DFT results

Sn2Ge2S3Se5 (Pm, No. 6), two-dimensional (2D) nanosheet, thickness 1 layer by HSE06+D3 -> theoretical direct gap Eg,dir 1.222 eV
Tl2ZrBr6 (R-3) by HSE06 hybrid DFT -> theoretical direct gap Eg,dir 3.626 eV
Cu2ZnI4 (I-42m) by HSE06 hybrid DFT -> theoretical direct gap Eg,dir 3.074 eV [experiment: Cu2ZnI4 (I-42m): band gap = 3.1 eV (film, optical absorption)]
AlSiP3(001) surface (Pnma, No. 62), 9.1-Å-thick slab by HSE06 hybrid DFT -> theoretical direct gap Eg,dir 1.154 eV
NaP (sodium monophosphide), (001)-oriented slab, ~10 Å thick, outermost Na replaced by Li by HSE06 hybrid DFT -> theoretical direct gap Eg,dir 2.111 eV
SiBiTe3 (P-31m, No. 162), two-dimensional (2D) nanosheet, thickness 1 layer by HSEsol -> theoretical direct gap Eg,dir 2.267 eV [experiment: bulk SiBiTe3 (R-3): band gap = 0.25 eV (infrared absorption edge)]
Ga3As2Sb(110) surface (Cmc21, No. 36), 12.1-Å-thick slab by DFT (PBEsol) -> theoretical direct gap Eg,dir 0.961 eV
FrNaH2(100) surface (P4/nmm, No. 129), 9.0-Å-thick slab by HSE06 hybrid DFT -> theoretical direct gap Eg,dir 3.368 eV
ZnSnAsSb(010) surface (Cc, No. 9), 4.3-Å-thick slab by HISS+SOC -> theoretical direct gap Eg,dir 1.513 eV
CsGeBiBr6(11-20) surface (P312, No. 149), 14.5-Å-thick slab by HSE06 hybrid DFT -> theoretical direct gap Eg,dir 3.570 eV
Rb2MgFeH6 (P-3m1, No. 164) by HSE06 hybrid DFT -> theoretical direct gap Eg,dir 3.719 eV
BaAuSbSe3 (P21/m), (010) surface, 6.1 Å film by r2SCAN+SOC -> theoretical direct gap Eg,dir 1.168 eV
CsAsF4 (C2), (100) surface, 7.6 Å film by HSEsol+SOC -> theoretical direct gap Eg,dir 6.390 eV
Cs2NiH4 (I4/mmm), (100) surface, 12.2 Å film by DFT-LDA -> theoretical direct gap Eg,dir 1.304 eV
rh-diindium trioxide(0001) surface, 7.3-Å-thick slab by GW (G0W0@r2SCAN) -> theoretical direct gap Eg,dir 3.587 eV [experiment: bulk In2O3 (Ia-3): band gap = 2.61 eV]
Rb2TiCl4Br2(100) surface (I4/mmm, No. 139), 10.7-Å-thick slab by HSE06 hybrid DFT -> theoretical direct gap Eg,dir 3.176 eV
Rb3HCl2, (11-20)-oriented slab, approx. thickness: 9 Å, orientation: {110} (parent cubic basis), substitution: Cs for outermost Rb by HSE06 hybrid DFT -> theoretical direct gap Eg,dir 3.579 eV
MgZn2S2Te (Imm2, No. 44) by HSE06 hybrid DFT -> theoretical direct gap Eg,dir 2.247 eV
InBN2(110) surface (I-42d, No. 122), 4.8-Å-thick slab by HSE06 hybrid DFT -> theoretical direct gap Eg,dir 1.719 eV
ordered Cs0.4Li0.6I (C2/m, No. 12) by r2SCAN meta-GGA -> theoretical direct gap Eg,dir 4.567 eV
InSb5Te9 (Cm), sheet, 2 layers by HISS -> theoretical direct gap Eg,dir 0.872 eV
RbK2Bi(11-20) surface (P-6m2, No. 187), 12.4-Å-thick slab by r2SCAN meta-GGA -> theoretical direct gap Eg,dir 0.353 eV
Mg2CdHgSe4 (Cm), (010) surface, 4.3 Å film by DFT (PBEsol) -> theoretical direct gap Eg,dir 2.164 eV
ordered Ga0.8Al0.2As(100) surface (Imm2, No. 44), 8.1-Å-thick slab by HSE06@PBE -> theoretical direct gap Eg,dir 1.689 eV [experiment: Ga0.8Al0.2As (alloy, F-43m): band gap = 1.7 eV (film, host layers of quantum well solar cell)]